{"formula": "MgZrPd2", "sg": "I4mm", "xc": "EAM (force field)", "GH [GPa]": 27.03, "E_Hill [GPa]": 74.96, "highest Γ-point phonon frequency of the simulation cell [1/cm]": 308.1, "VRH Poisson's ratio": 0.387, "longitudinal sound speed in the polycrystalline material [km s⁻¹]": 4.453, "transverse sound velocity vt of the polycrystalline aggregate [km s⁻¹]": 1.915}
{"formula": "NbCoNi", "sg": "Cmcm", "xc": "DFT (PBEsol)", "density of states N(E) averaged over approximately EF ± 0.2 eV [states/eV per atom]": 0.780, "GH [GPa]": 86.34, "E_Hill [GPa]": 231.1, "VRH Poisson's ratio": 0.338, "longitudinal sound speed in the polycrystalline material [km s⁻¹]": 6.189, "transverse sound velocity vt of the polycrystalline aggregate [km s⁻¹]": 3.059}
{"formula": "InS", "sg": "Pnnm", "experiment": "smallest direct gap = 2.45 eV (single crystal, 290 K, electroreflectance)", "xc": "DD-r2SCANH", "calculated smallest direct gap [eV]": 2.719}
{"formula": "GaBPAs", "sg": "R3m", "xc": "WC", "atomic volume [Å3/atom]": 17.1}
{"formula": "Cu3AgPb2Te6", "sg": "P1", "case": "+1.5% uniaxial strain parallel to [001]", "xc": "DFT (LDA)", "density of states N(E) averaged over approximately EF ± 0.4 eV [states/eV per atom]": 0.535}
{"formula": "SrMnZnP", "sg": "P4/nmm", "xc": "AM05", "magnetic moment [μ_B/atom]": 0.34}
{"formula": "β-InSe", "sg": "P63/mmc", "experiment": "a = 4, c = 16.62 Å (β, exfoliated flakes, X-ray diffraction), density = 5.55 g/cm³ (hexagonal)", "xc": "HSE06+D3", "length of lattice vector a [angstrom]": 4.027, "lattice parameter c [angstrom]": 17.21, "D_calc [g/cc]": 5.326, "mean NN distance [angstrom]": 2.639, "min. In–1NN distance [angstrom]": 2.639, "distance from In to its farthest first-shell neighbor [angstrom]": 2.789}
{"formula": "Ta2IrO6", "sg": "P-3m1", "case": "keeping the Ru2IrO6 lattice", "xc": "hybrid DFT (HSE06)", "calculated band-gap energy [eV]": 0.00}
{"formula": "MgIn2SnN4", "sg": "I-42m", "xc": "DFT (r2SCAN)", "incompressibility [GPa]": 137}
{"formula": "CuBiTe", "sg": "C2/c", "xc": "DFT (PBEsol)", "formation energy per atom [eV/atom]": -0.01}
{"formula": "TiIrCoAl", "sg": "F-43m", "xc": "DFT (LDA)", "formation energy per atom [eV/atom]": -0.81}
{"formula": "YbPd2Pt", "sg": "P4/mmm", "case": "+0.8% equibiaxial strain in (001)", "xc": "DFT (r2SCAN)", "energy relative to the unstrained structure [meV/atom]": 1.145, "direction-averaged in-plane stress σip (positive for tension) [GPa]": 1.413}